Ba$_4$Sb$_4$Sn (P4$_2$/nmc) by r2SCAN+rVV10 → volume 41.1 Å³ per atom
Br$_{12}$MgSn$_5$ (C2/m) by r2SCAN+rVV10 → volume 32.5 Å³ per atom
C$_7$H$_6$FNS (P$\bar{1}$) by r2SCAN+rVV10 → volume 10.2 Å³ per atom
AlHf4S8 (F-43m) by r²SCAN → volume 20.9 Å³ per atom
La2PuN4 (Pbam) by r²SCAN → volume 16.0 Å³ per atom
V4Ru5Ge (P4/mmm) by r²SCAN → volume 13.4 Å³ per atom
CsYMgI6 (P312) by r2SCAN+rVV10 → volume 47.8 Å³ per atom
B$_3$Li$_6$O$_9$Yb (P2$_1$/c) by r²SCAN → volume 9.7 Å³ per atom [expt.: volume 9.71 Å³/atom (diffraction)]
Al$_3$Pu (Pm$\bar{3}$m) by r²SCAN → volume 19.3 Å³ per atom
CeCuRaS$_3$ (Cmcm) by r2SCAN+rVV10 → volume 25.2 Å³ per atom
Heusler Ni$_2$ScSn (Fm$\bar{3}$m) by r²SCAN → volume 15.0 Å³ per atom [expt.: volume 15.10 Å³/atom (diffraction)]
As$_4$Ba$_4$Ga (P4$_2$/nmc) by r2SCAN+rVV10 → volume 33.4 Å³ per atom
Pt4Cu4Au5 (I4/m) by r²SCAN → volume 15.0 Å³ per atom
PtRh$_2$Sc$_5$ (I4/mcm) by r²SCAN → volume 19.4 Å³ per atom
Cl$_6$InMgSc (P$\bar{3}$1c) by r2SCAN+rVV10 → volume 27.6 Å³ per atom
K$_3$S$_4$W (Pnma) by r2SCAN+rVV10 → volume 28.0 Å³ per atom
Cl$_3$CsRb$_2$ (P$\bar{3}$m1) by r2SCAN+rVV10 → volume 37.1 Å³ per atom
C$_{11}$H$_{11}$N$_9$O$_3$ (P$\bar{1}$) by r2SCAN+rVV10 → volume 9.1 Å³ per atom
C$_2$CuInZr$_4$ (P$\bar{6}$m2) by r²SCAN → volume 17.1 Å³ per atom
K$_2$NpSe$_4$Sn (P2/m) by r2SCAN+rVV10 → volume 29.7 Å³ per atom
Hf2Fe3Al (P63/mmc) by r²SCAN → volume 14.8 Å³ per atom
Al$_4$LaMn (Pmma) by r²SCAN → volume 18.9 Å³ per atom
C$_4$Er$_2$Fe (Ibam) by r²SCAN → volume 12.4 Å³ per atom
B$_6$Ba$_7$O$_{18}$Tl (R$\bar{3}$) by r²SCAN → volume 15.2 Å³ per atom
CmBr$_2$F (R3m) by r2SCAN+rVV10 → volume 25.2 Å³ per atom
Cl$_6$KVY (P$\bar{3}$1c) by r2SCAN+U+rVV10 → volume 28.4 Å³ per atom
AsBa$_2$InPt$_6$ (R$\bar{3}$m) by r²SCAN → volume 23.1 Å³ per atom
CeCs$_2$S$_6$Sc$_2$ (C2/m) by r2SCAN+rVV10 → volume 28.8 Å³ per atom
SbTe (Imm2) by r2SCAN+rVV10 → volume 33.7 Å³ per atom
BiFrHgTe$_3$ (Cmcm) by r2SCAN+rVV10 → volume 38.1 Å³ per atom
ThPt3Si (I4mm) by r²SCAN → volume 18.4 Å³ per atom
C$_9$H$_{17}$Cl$_4$N$_3$O$_5$Pt (P$\bar{1}$) by r2SCAN+rVV10 → volume 10.5 Å³ per atom